Calculated properties

Compound, Space group, System, Functional, Remark, Result, lab value
ErCoAg, Imma, same cell size and shape as ErCoZn, DFT (PBEsol), -, mean NN distance 2.634 Å; average of the 6 shortest interatomic distances from the Ag site 2.557 Å, -
Ag3AlGa2Se6, P31m, -, hybrid DFT (HSE06), -, calculated band gap Eg 1.07 eV, -
BaSrMgAs2, Cmc21, -, DFT (LDA), -, volume per atom 29.0 Å³/atom, -
monoclinic scandium oxide fluoride, -, -, rev-vdW-DF2, -, volume per atom 11.5 Å³/atom, volume = 11.46 Å³/atom (diffraction)
CdZnGe2As4, I-4, -, DFT (PBEsol), -, frequency of the lowest Γ-point optical mode (negative values denote imaginary frequencies) 52.06 cm⁻¹, -
GaAl6As7, R3m, -, DFT (PBEsol), -, volume per atom 22.8 Å³/atom, -
Pb3SnO6, R-3, under uniaxial strain of +2% in the [11-20] direction, DFT (LDA), -, calculated minimum direct band gap 1.385 eV, -
vanadium(IV) selenide (VSe2), R-3m, -, rVV10, -, total magnetic moment per atom 0.25 Bohr magnetons per atom, -
Rb2TeO2F4, C2/m, -, r2SCAN+D4, -, electron band mass 0.82 m₀, -
Ta3Nb3Ru2, I4mm, -, hybrid DFT (HSE06), -, average DOS within approximately ±0.4 eV of the Fermi level 0.420 states/eV per atom; Γ-point frequency of the computational cell's topmost phonon branch 249.0 cm⁻¹; enthalpy of mixing ΔH_mix from the P4/mmm end members Ta3Ru and Nb3Ru 14.49 meV/atom, -
CaYTiPt2, I-4m2, same cell size and shape as CaScTiPt2, DFT (r2SCAN), -, e-ph resistivity at 300 K (I ∥ ab) 60.94 μΩ·cm; phonon contribution to the c-axis resistivity at 300 K 57.44 μΩ·cm; λe-ph 0.467; electron MFP at 300 K 3.342 nm, -
AgZn2AlO4, I-42m, -, HLE16, -, electron band mass 0.38 m₀, -
CsK2Cu3As2, R-3m, -, DFT (r2SCAN), -, harmonic mean of the directional hole effective masses 0.742 m₀; Γ-point frequency of the computational cell's topmost phonon branch 289.0 cm⁻¹; enthalpy of mixing ΔH_mix from the R-3m end members K3Cu3As2 and Cs3Cu3As2 -19.04 meV/atom, -
AgTaW2Mo4, P4/mmm, -, PET-MAD-S 1.6 (machine-learned potential), -, elastic tensor component C44 93.92 GPa; polycrystalline Poisson's ratio ν (Hill average) 0.309; polycrystalline longitudinal elastic wave velocity vl 4.956 km/s; S-wave velocity of the polycrystalline material 2.604 km/s; θD from elastic constants 343.1 K, -
C2H3HgClN, P21/m, -, DFT (r2SCAN), -, average DOS within approximately ±0.4 eV of the Fermi level 0.095 states/eV per atom, -
wurtzite gallium mononitride, -, +2% (10-10) biaxial strain, Tersoff (force field), -, volume per atom 11.7 Å³/atom, unstrained GaN (P63mc): volume = 11.52 Å³/atom (diffraction)
ZnAsS3, C2/m, -, HSE06+D3(BJ), -, calculated band gap Eg 2.68 eV, -
NbPtCu, P-6m2, -, hybrid DFT (HSE06), -, calculated band gap Eg 0.00 eV, -
P4Se4Br3Cl, Cm, -, PBEsol+D3(BJ), doubtful: it includes the strain energy of another functional's geometry, ΔEf -0.22 eV atom⁻¹, -
YAgOS, R-3m, -, hybrid DFT (HSE06), -, volume per atom 17.4 Å³/atom, -
Na2PdS2, Cmc21, -, DFT (PBEsol), -, harmonic mean of the directional hole effective masses 1.690 m₀; Voigt–Reuss–Hill shear modulus 16.43 GPa; VRH Young's modulus 43.58 GPa; polycrystalline Poisson's ratio ν (Hill average) 0.326; polycrystalline longitudinal elastic wave velocity vl 4.180 km/s, -
CaMgAsCl, R-3m, P = 6 GPa, rVV10, -, volume per atom 22.0 Å³/atom, -
Sr2MgP2, Cmc21, -, DFT (r2SCAN), -, electron band mass 0.39 m₀, -
Na2HgSe2, I4/mmm, -, DFT (PBEsol), -, volume per atom 29.1 Å³/atom, -